Computed values

Calculations on rhombohedral Co3NiGe4 (cobalt nickel germanide) (space group R3) with PET-OMat-S (machine-learned potential) yield a volume of 12.6 Å³ per atom. With PBE+D3(BJ), we obtain for orthorhombic AuCuO4 (gold copper oxide) (space group Amm2) (P = 1 GPa) a lattice constant a of 4.474 Å, a lattice constant c of 9.949 Å, a density of 8.093 g/cm³ and a change in volume of -1.625 %. With PET-OMAD-S (machine-learned potential), we obtain for InGa2As3 (space group Cm) (+4.5% shear strain between [100] and [010]) an energy relative to the unstrained cell of 4.281 meV/atom and a shear stress of 1.246 GPa. With PET-OMat-S (machine-learned potential), we obtain for monoclinic MnZnPI (space group Cm) (+1.5% biaxial strain parallel to (010)) a volume of 27.5 Å³ per atom. With MS2, we obtain for ScGa2AlO6 (space group R3) (-2.25% biaxial strain in the (0001) plane) a hole mass (harmonic mean over directions) of 2.046 m_e. With GGA-PBE, we obtain for CuFeV2O7 (space group C2) a net magnetic moment of 0.45 μB per atom. With LDA, we obtain for monoclinic KNaH4N2 (space group Pm) a lowest optical phonon at the zone centre (negative if imaginary) of -74.15 cm⁻¹, a mean electronic relative permittivity of 2.995 and a long-wavelength refractive index (mean over directions) of 1.731. With r²SCAN, we obtain for orthorhombic Na2VO3 (sodium vanadium oxide) (space group Cmc2_1) (in the unit cell of Na2SiO3) a mean distance to the nearest neighbour of 1.898 Å and a mean distance from the V site to its 4 nearest neighbours of 1.792 Å. With PET-OMat-S (machine-learned potential), we obtain for cubic ZrAl2 intermetallic (space group Fd-3m) a shear modulus (Hill average) of 84.32 GPa, a Young's modulus (Hill average) of 201.5 GPa, an elastic constant C11 of 231.2 GPa, an elastic constant C12 of 49.48 GPa, an elastic constant C44 of 80.23 GPa and a Poisson's ratio (Hill average) of 0.195. With WC, we obtain for cubic perovskite PbHfO3 (relaxed from Pmmm) a computed smallest direct gap of 2.377 eV. In experiments on PbHfO3 (perovskite, Pbam), the band gap is 3.4 eV (optical measurement). Calculations on trigonal Cd4Hg2S5Te (space group P3m1) with PET-MAD-S 1.6+D3(BJ) (machine-learned potential) yield a bulk modulus of 56 GPa. With r²SCAN, we obtain for Ni2MnIn (space group Fm-3m) a volume of 13.7 Å³ per atom. When it is measured, the volume is 14.01 Å³/atom (diffraction). With r²SCAN, we obtain for cubic NiS (nickel sulfide) (space group Fm-3m) a formation energy of -0.33 eV per atom. As measured, NiS (α) has a formation enthalpy of -82 kJ/mol. Calculations on tetragonal LaMgGe (lanthanum magnesium germanide) (space group I4_1md) with PET-OMat-S (machine-learned potential) yield a volume of 26.0 Å³ per atom. With LDA, we obtain for TiO2-II a computed band gap of 2.59 eV. Measurements on TiO2 (Pbcn) find a band gap of 3.18 eV (powder, nanostructure, valence-loss EELS and UV-VIS diffuse reflectance). Calculations on orthorhombic ordered Ge0.5Si2.5C (space group Pmm2) with PBE+D3 yield a density of states within about 0.2 eV of the Fermi level of 0.085 states/eV per atom. With PBE+U, we obtain for KCoF4 (space group Amm2) a computed gap between filled and empty bands at the mesh's k-points, which can be wider than the band gap (0 if under 0.1 eV) of 1.52 eV. Calculations on Sc5C3N (space group P63mc) with PET-OMat-S (machine-learned potential) (remark: without LO-TO splitting) yield a highest zone-center phonon frequency of 619 cm⁻¹. Calculations on rhombohedral BiCrO3 (bismuth chromium oxide) (space group R32) with GGA-PBEsol yield a lattice constant a of 5.607 Å, a lattice constant c of 13.93 Å, a density of 8.117 g/cm³, a mean distance to the nearest neighbour of 2.068 Å, a shortest distance from Bi to its first shell of neighbours of 2.267 Å and a longest distance from Bi to its first shell of neighbours of 2.472 Å. When BiCrO3 (perovskite, C2/c) is measured, the density is 8.715 g/cm³ (from unit-cell volume). With GGA-PBEsol, we obtain for orthorhombic GeSi2O6 (space group C222) a formation energy of -2.31 eV per atom. With SevenNet-0 (machine-learned potential), we obtain for orthorhombic Pb2BiTaO6 (lead bismuth tantalum oxide) (space group Amm2) a formation energy of -1.74 eV per atom. Calculations on monoclinic GeSi2N4 (space group P2_1/m) (+2% biaxial strain parallel to (001)) with GFN1-xTB (tight binding) yield an energy relative to the unstrained cell of 8.670 meV/atom and a mean in-plane stress, positive in tension of 5.795 GPa. With PBE+D3(BJ), we obtain for In4GaP2Sb3 (space group R3m) (+2.4% uniaxial strain along [0001]) an energy relative to the unstrained cell of 4.376 meV/atom and a uniaxial stress, positive in tension of 1.938 GPa. With PET-OMat-S (machine-learned potential), we obtain for orthorhombic TiV3O8 (titanium vanadium oxide) (space group Immm) a volume of 10.4 Å³ per atom.